DFT results

Calculations on LiMnCo2 (space group Fm-3m) with r²SCAN yield a volume per atom of 11 A^3/atom.

Calculations on AlNiSi (space group I4/mmm) with r²SCAN yield a volume per atom of 14 A^3/atom.

Calculations on GaHLiRh6 (space group F-43m) with r²SCAN yield a volume per atom of 12 A^3/atom.

Calculations on B5CK (space group I4/mmm) with r²SCAN yield a volume per atom of 10 A^3/atom.

Measurements on AuCsO (I4/mmm) find a volume of 26.54 Å³/atom (diffraction). With r²SCAN, we obtain for AuCsO (space group I4/mmm) a volume per atom of 27 A^3/atom.

Experimentally, MnNb2O6 (Pbcn) has a volume of 11.73 Å³/atom (diffraction). With r2SCAN+U, we obtain for MnNb2O6 (space group C2/m) a volume per atom of 13 A^3/atom.

In the lab, FeKO2 (Pbca) shows a volume of 15.55 Å³/atom (diffraction). With r2SCAN+U, we obtain for FeKO2 (space group Pbca) a volume per atom of 16 A^3/atom.

Experimentally, CsHO4S (P21/c) has a volume of 16.35 Å³/atom (diffraction). Calculations on CsHO4S (space group P1) with GGA-PBEsol yield a volume per atom of 16 A^3/atom.